We ran DFT (r2SCAN) on CrNaTe<sub>2</sub> [P-3m1] (remark: the magnetic order is undecided) and found that its max. atomic moment is 3.22 μ_B, its net magnetization is 0.00 T and its lowest energy among non-FM spin configurations, referenced to FM is 0.0 meV per magnetic atom. In the lab, CrNaTe2 (P-3m1) shows a saturation moment per atom of 0.65 μB (single crystal, in a saturating field, 2 K, SQUID magnetometry).
When the (1 1 0) surface plane of Fe<sub>7</sub>Rh [Im-3m] is calculated with DFT (r2SCAN), the surface energy σ is 2.43 J m⁻².
We ran r2SCAN with spin-orbit coupling, ΔSCF scaled to measurement on Mg<sub>4</sub>Se<sub>3</sub>Te [Pmn2<sub>1</sub>] (ion: Sb3+, site: Mg3) and found that its A-band excitation energy of Sb(III) is 1.97 eV and its Sb³⁺ emission energy is 1.06 eV.
When cesium calcium bromide [Pnma] is calculated with r2SCAN+rVV10, the D<sub>calc</sub> is 3.91 g cm⁻³ and the cohesive energy per atom is 3.74 eV atom⁻¹. When CsCaBr3 (Pm-3m) is measured, the density is 3.72 g/cm³ (Eu2+-doped).